First-principles data

With r2SCAN meta-GGA, we obtain for La2PtSi2Ge [Pmm2] a volume of 22.5 Å³/atom.
With DFT-LDA, we obtain for Ge3Se5O [P1] a volume of 23.4 Å³/atom.
With HSE06 hybrid DFT, we obtain for cubic Laves phase NbCo2 (uniaxial [111] strain of +1%) a volume of 12.3 Å³/atom. Experiment gives unstrained NbCo2 (Fd-3m) a volume of 12.95 Å³/atom (diffraction).
Calculations on Ag2ZnPbTe4 [I-42m] with r2SCAN+SOC yield a volume of 33.0 Å³/atom.
With vdW-DF2, we obtain for Zr3AuZn2 [P4mm] a volume of 20.8 Å³/atom.
With PET-OMAD-S (machine-learned potential), we obtain for HfNb3P4 [Pm-3m] a volume of 16.3 Å³/atom.
Calculations on Zr2NiIn [P4/mmm] with HISS yield a volume of 18.9 Å³/atom.
With SevenNet-l3i5 (machine-learned potential), we obtain for InGeSb [P3m1] a volume of 27.3 Å³/atom.
With DFT (PBEsol), we obtain for W2InGaO8 [Imm2] (at p = 1.5 GPa) a volume of 11.3 Å³/atom.
With HSE06 hybrid DFT, we obtain for antiperovskite Ni3ZnC a volume of 10.4 Å³/atom.
With r2SCAN+D3(BJ), we obtain for Hf2Zr2O [P-3m1] a volume of 18.5 Å³/atom.
Calculations on MgCu2SiS4 [I-42m] (+1.5% isotropic strain within the (001) plane) with DFT (PBEsol) yield a volume of 18.4 Å³/atom. Experimentally, unstrained MgCu2SiS4 (Pmn21) has a volume of 18.83 Å³/atom (293 K, diffraction).
With optPBE-vdW, we obtain for SrAu2Te2 [P-3m1] a volume of 31.3 Å³/atom.
Calculations on HfTi2NbN4 [P3m1] with DFT (PBEsol) yield a volume of 10.1 Å³/atom.
Calculations on TiRhPtAu [Pmmm] with MS-B86bl yield a volume of 15.0 Å³/atom.
With r2SCAN-L, we obtain for Mg3S2Se [Immm] a volume of 18.2 Å³/atom.